{"compound": "GaNiPt", "space_group": "C2/m", "method": "r2SCAN meta-GGA", "volume [Å³ per atom]": 13.2}
{"compound": "AlB4W2", "space_group": "Immm", "method": "r2SCAN meta-GGA", "volume [Å³ per atom]": 9.5}
{"compound": "Ir3OsSr2", "space_group": "R-3m", "method": "r2SCAN meta-GGA", "volume [Å³ per atom]": 19.0}
{"compound": "Zr3Ni2", "space_group": "Cmmm", "method": "r2SCAN meta-GGA", "volume [Å³ per atom]": 18.1}
{"compound": "La2MgO4", "space_group": "Cmce", "method": "r2SCAN meta-GGA", "volume [Å³ per atom]": 13.7}
{"compound": "F6NaNb", "space_group": "R-3", "method": "r2SCAN meta-GGA", "volume [Å³ per atom]": 17.6}
{"compound": "FeO4Rb3", "space_group": "Fmm2", "method": "r²SCAN+U", "volume [Å³ per atom]": 19.6}
{"compound": "O3W", "space_group": "P31m", "expt.": "O3W (P21/c): volume 13.24 Å³/atom (diffraction)", "method": "r2SCAN meta-GGA", "volume [Å³ per atom]": 15.1}
{"compound": "CdF4Nd4S5", "space_group": "P4/nmm", "method": "r2SCAN meta-GGA", "volume [Å³ per atom]": 18.4}
{"compound": "CoNi2Ti", "space_group": "Ama2", "method": "r2SCAN meta-GGA", "volume [Å³ per atom]": 11.5}
{"compound": "TlOF", "space_group": "P-43m", "method": "r2SCAN meta-GGA", "volume [Å³ per atom]": 13.5}
{"compound": "B3O6Zn2", "space_group": "I-43m", "method": "DFT-LDA", "volume [Å³ per atom]": 8.6}
{"compound": "Al3Pt", "space_group": "Pnma", "method": "r2SCAN meta-GGA", "volume [Å³ per atom]": 16.3}
{"compound": "Gd4K6O9", "space_group": "P2/m", "method": "r2SCAN meta-GGA", "volume [Å³ per atom]": 18.0}
{"compound": "CdO6Sb2", "space_group": "P21212", "method": "r²SCAN+rVV10", "volume [Å³ per atom]": 11.7}
{"compound": "Ni5Ga3Al2", "space_group": "R-3m", "method": "r2SCAN meta-GGA", "volume [Å³ per atom]": 11.8}